Simulation summary

Task: estimate the r2SCAN meta-GGA result for Sr2PdAu4Sn3 in No. 115.
Answer: atomic volume 24 Å³/atom

Q: What does r2SCAN meta-GGA give for Sr2PdCu3Sb4 in No. 115?
A: The atomic volume is 23 Å³/atom.

Task: estimate the r2SCAN meta-GGA result for LaAu2Al4Si in No. 129.
Answer: atomic volume 19 Å³/atom

Task: estimate the r2SCAN+U result for MnGa2WO8 in No. 65.
Answer: atomic volume 10 Å³/atom

Measurements on CsAu(SO4)2 (P21/c) find a volume of 16.11 Å³/atom (diffraction).
Q: What does r2SCAN meta-GGA give for CsAu(SO4)2 in No. 14?
A: The atomic volume is 17 Å³/atom.

Task: estimate the r2SCAN meta-GGA result for Ca4GaSnN2 in No. 38.
Answer: atomic volume 21 Å³/atom

Q: What does r2SCAN meta-GGA give for La2Ti3O9 in No. 197?
A: The atomic volume is 13 Å³/atom.

Task: estimate the r2SCAN+rVV10 result for Li2CaSnBr6 in No. 146.
Answer: atomic volume 28 Å³/atom